Computed values

SnAl₂HfO₆ (R3) / GGA-PBEsol / V/N: 10.6 Å³ per atom
hexagonal close-packed Ru / GGA-PBEsol / V/N: 13.3 Å³ per atom; vs measured: volume 13.57 Å³/atom (diffraction)